{"formula": "Lu", "sg": "P63/mmc", "case": "at 8 GPa", "xc": "PBEsol", "a-axis length [Å]": 3.296, "unit-cell edge length c [Å]": 5.139, "theoretical density [g cm⁻³]": 12.02, "⟨d_NN⟩ [Å]": 3.198, "shortest Lu–neighbor distance in the first coordination shell [Å]": 3.198, "maximum first-shell bond length around lutetium [Å]": 3.296, "experiment": "Lu (hexagonal, P63/mmc) at ambient pressure: a = 3.505, c = 5.553 Å, density 9.84 g/cm³ (298 K)"}
{"formula": "rock-salt MgS", "sg": "Fm-3m", "xc": "PBE", "ν_H": 0.217, "v_L (polycrystal) [km s⁻¹]": 7.415, "transverse wave speed c_T in a polycrystalline solid [km s⁻¹]": 4.459, "elastic Debye temperature θ_D [K]": 562.2}
{"formula": "ordered Al0.5Ga0.5N", "sg": "No. 166", "xc": "LAK", "conduction-band effective mass [m_0]": 0.34}
{"formula": "GaAl2P3", "sg": "No. 119", "xc": "PBE", "formation energy from the elements [eV atom⁻¹]": -0.6}
{"formula": "GaAl2PN2", "sg": "No. 156", "xc": "PBEsol", "lowest Γ-point phonon frequency excluding acoustic modes (imaginary reported as negative) [cm⁻¹]": 107.6}
{"formula": "gamma-CuBr", "xc": "r²SCAN", "volume [Å^3/atom]": 23, "experiment": "volume 23.09 Å³/atom (diffraction)"}
{"formula": "Ta2W3", "sg": "No. 166", "xc": "PBE+rVV10L", "formation energy from the elements [eV atom⁻¹]": -0.1}
{"formula": "vacancy-ordered double perovskite Rb2ZrCl6", "xc": "r2SCANh", "calculated smallest valence-to-conduction band gap at the same k-point [eV]": 4.795}
{"formula": "AgLi", "sg": "I41/amd", "xc": "PET-OMAD-S (machine-learned potential)", "volume [Å^3/atom]": 16, "experiment": "AgLi (Pm-3m): volume 15.90 Å³/atom (diffraction)"}
{"formula": "TaB", "sg": "No. 63", "xc": "r²SCAN", "volume [Å^3/atom]": 11, "experiment": "volume 11.21 Å³/atom (diffraction)"}
{"formula": "B3 ZnO", "xc": "PBE+D3(BJ)", "calculated energy gap [eV]": 0.7, "experiment": "band gap 3.27 eV (zinc blende)"}
{"formula": "NaNbS2", "sg": "No. 194", "xc": "GW (G0W0 from PBE)", "calculated energy gap [eV]": 1.0}